Task: estimate the r2SCAN+U result for triclinic LiNpO₂(AsO₄) (P1̄).
Answer: energy of formation -2.31 eV per atom

Task: estimate the r2SCAN+rVV10 result for orthorhombic UI₂Cl (Cmcm).
Answer: energy of formation -1.60 eV per atom

Task: estimate the r2SCAN+rVV10 result for orthorhombic francium cerium zinc selenide FrCeZnSe₃ (Cmcm).
Answer: energy of formation -1.62 eV per atom

Task: estimate the DFT-r2SCAN result for monoclinic rubidium barium uranium oxide Rb₂Ba₂UO₆ (C2/m).
Answer: energy of formation -2.81 eV per atom

Task: estimate the DFT-r2SCAN result for cubic TbCu₄Au intermetallic (F4̄3m).
Answer: energy of formation -0.36 eV per atom

Task: estimate the DFT-r2SCAN result for monoclinic AcIO₅ (C2/c).
Answer: energy of formation -1.56 eV per atom

Q: What does DFT-r2SCAN give for tetragonal BaCu₂Al₉ intermetallic (I4₁/amd)?
A: The energy of formation is -0.16 eV per atom.

Q: What does DFT-r2SCAN give for orthorhombic YMnGa₄ intermetallic (Pmma)?
A: The energy of formation is -0.39 eV per atom.

Task: estimate the DFT-r2SCAN result for rhombohedral SrIrGa₂ intermetallic (R3̄m).
Answer: energy of formation -0.62 eV per atom

Q: What does DFT-r2SCAN give for monoclinic magnesium tantalum niobium nitride Mg₂TaNbN₄ (P2/m)?
A: The energy of formation is -1.25 eV per atom.

Q: What does DFT-r2SCAN give for tetragonal Ba₂Au₅Ga intermetallic (I4mm)?
A: The energy of formation is -0.62 eV per atom.

Task: estimate the r2SCAN+U result for monoclinic Mn₅(SO₃)₂(SO₄)(OH)₄·2H₂O (P2₁/m).
Answer: energy of formation -1.56 eV per atom

Q: What does DFT-r2SCAN give for cubic Mg₂IrPt intermetallic (Fm3̄m)?
A: The energy of formation is -0.62 eV per atom.

Q: What does DFT-r2SCAN give for tetragonal AgAu₅Zn intermetallic (P4/mmm)?
A: The energy of formation is -0.08 eV per atom.

Task: estimate the DFT-r2SCAN result for monoclinic Mg₆RhAg₃ intermetallic (P2₁/m).
Answer: energy of formation -0.24 eV per atom

Task: estimate the r2SCAN+rVV10 result for Ag2PbPuBr8 (P-1).
Answer: energy of formation -1.04 eV per atom

Q: What does r2SCAN+rVV10 give for TlCaBr3 (Cmcm)?
A: The energy of formation is -1.78 eV per atom.

Q: What does r2SCAN+rVV10 give for triclinic C₁₄H₁₀BrMnN₂O₃S (P1̄)?
A: The energy of formation is -0.23 eV per atom.

Q: What does DFT-r2SCAN give for Gd2Fe12P7 (Pm)?
A: The energy of formation is -0.54 eV per atom.

Task: estimate the r2SCAN+rVV10 result for monoclinic Ba₃Sb₂S₇ (C2/c).
Answer: energy of formation -1.47 eV per atom

Q: What does r2SCAN+U+rVV10 give for monoclinic potassium thallium chromium bromide K₂TlCrBr₆ (P2₁/c)?
A: The energy of formation is -1.37 eV per atom.

Q: What does DFT-r2SCAN give for EuCd11 (I41/amd)?
A: The energy of formation is -0.16 eV per atom.

Q: What does DFT-r2SCAN give for tetragonal LaPdAuAl₂ intermetallic (P4/nmm)?
A: The energy of formation is -0.88 eV per atom.

Q: What does DFT-r2SCAN give for HgIr2O6 (C2/m)?
A: The energy of formation is -0.66 eV per atom.

Q: What does DFT-r2SCAN give for hexagonal MnAlCm₃S₇ (P6₃)?
A: The energy of formation is -1.89 eV per atom.

Task: estimate the DFT-r2SCAN result for La2HfO5 (Cmcm).
Answer: energy of formation -3.69 eV per atom

Q: What does DFT-r2SCAN give for monoclinic rubidium metaphosphate (RbPO₃) (P2₁/c)?
A: The energy of formation is -2.45 eV per atom.
As measured, it has a formation enthalpy of -1237 kJ/mol (298.15 K, National Bureau of Standards evaluation of decomposition pressures).

Task: estimate the DFT-r2SCAN result for tetragonal barium silicide Ba₃Si₂ (P4₃2₁2).
Answer: energy of formation -0.48 eV per atom

Q: What does r2SCAN+U give for Ca3Mn2V3O12 (Ia-3d)?
A: The energy of formation is -2.78 eV per atom.

Q: What does DFT-r2SCAN give for trigonal potassium barium zinc fluoride KBaZnF₆ (P312)?
A: The energy of formation is -2.87 eV per atom.

Task: estimate the r2SCAN+rVV10 result for orthorhombic La₅AsP₄ (Immm).
Answer: energy of formation -1.82 eV per atom

Task: estimate the DFT-r2SCAN result for monoclinic Ni₂Pt intermetallic (C2/m).
Answer: energy of formation -0.09 eV per atom